Crystal; Space group; System; Functional; Calculated bandgap [eV]; lab value
Sc2AlGa; P4/mmm; -; SG4; 0.00; -
Pt5Ag3; R-3m; on the lattice of Pt5Pd3; r²SCAN+D3(BJ); 0.00; -
Ba2AuAs; R-3m; fixed Ba2AuP cell; HSE06; 1.08; -
SrCaGe2Se4; P2/m; -2.4% isotropic strain within the (001) plane; HSE06; 2.06; -
Y3Co2Ni; P4/mmm; -; PBEsol; 0.00; -
CdGa4Sb4Te; R3m; -; HSE06; 0.67; CdGa4Sb4Te (alloy, F-43m): band gap = 0.8 eV (300 K, handbook value)
Cu6Ge2S; P-62m; -; HSE06; 0.00; -
Ti3Nb2Pd; P4/mmm; -; HSE06; 0.00; -